First-principles data

DFT-PBE gives Cu3FeS4 [P21/m] a calculated band-gap energy of 0.0 eV. hybrid DFT (HSE06) gives LiAlO2 [I-42d] a calculated band-gap energy of 7.0 eV. DFT (r2SCAN) gives rhombohedral BeSiO3 [R-3, rhombohedral] a calculated band-gap energy of 7.2 eV. hybrid DFT (HSE06) gives triclinic Ba2SeBr3 [P-1, triclinic] a calculated band-gap energy of 3.1 eV. DFT-PBE gives trigonal Ti3Al2B4N3 [P-3m1, trigonal] a calculated band-gap energy of 0.0 eV. hybrid DFT (HSE06) gives tetragonal Ca3BN3 [P4/mmm, tetragonal] a calculated band-gap energy of 1.4 eV. an optimally tuned hybrid with spin-orbit coupling gives hexagonal LiBeSb [P63mc, hexagonal] a calculated band-gap energy of 1.2 eV. hybrid DFT (HSE06) predicts that monoclinic MgTaO2N [Cc, monoclinic] has a calculated band-gap energy of 4.2 eV. hybrid DFT (HSE06) predicts that tetragonal lithium hexafluorobismuthate [P42/m, tetragonal] has a calculated band-gap energy of 5.4 eV. hybrid DFT (HSE06) predicts that tetragonal SrAgSF [P4/nmm, tetragonal] has a calculated band-gap energy of 2.4 eV. GW (G0W0 from HSE06) gives K2PdH6 [Fm-3m] (start: HSE06) a calculated band-gap energy of 6.3 eV. hybrid DFT (HSE06) predicts that orthorhombic BaTb2O4 [Pnma, orthorhombic] (remark: 4f levels left out) has a calculated band-gap energy of 4.7 eV. In the lab, NaBiO3 (R-3) shows an optical gap of 2.6 eV (at an unstated temperature). hybrid DFT (HSE06) predicts that rhombohedral sodium metabismuthate [R3c, rhombohedral] has a calculated band-gap energy of 1.4 eV. hybrid DFT (HSE06) gives rhombohedral cuprous hexafluorophosphate [R-3, rhombohedral] a calculated band-gap energy of 3.8 eV. Experiment gives Tl3NbS4 (I-43m) an optical gap of 2.5 eV (optical transmittance edge). DD-r2SCANH with spin-orbit coupling predicts that cubic Tl3NbS4 [I-43m, cubic] has a calculated band-gap energy of 3.0 eV. r2SCAN+rVV10 predicts that monoclinic Tl2CuAuS2 [C2/m, monoclinic] has a calculated band-gap energy of 0.5 eV. hybrid DFT (HSE06) gives rhombohedral Ca4P2Te [R-3m, rhombohedral] a calculated band-gap energy of 2.1 eV. hybrid DFT (HSE06) predicts that trigonal CdTiTeO6 [P312, trigonal] has a calculated band-gap energy of 3.7 eV. r2SCAN+U predicts that tetragonal CrClF2 [I41/amd, tetragonal] has a calculated band-gap energy of 2.7 eV. HSE06 with spin-orbit coupling predicts that tetragonal CsZn4As3 [P4/mmm, tetragonal] has a calculated band-gap energy of 0.5 eV. DFT-PBE predicts that tetragonal NdCdAsO [P4/nmm, tetragonal] (remark: 4f levels left out) has a calculated band-gap energy of 0.9 eV. DFT (r2SCAN) gives GaGe2 [P42/ncm] a calculated band-gap energy of 0.0 eV. r2SCAN+rVV10 predicts that elpasolite dipotassium sodium aluminum hexafluoride has a calculated band-gap energy of 8.2 eV. HSEsol gives monoclinic La2IBr2 [C2/m, monoclinic] a calculated band-gap energy of 0.5 eV.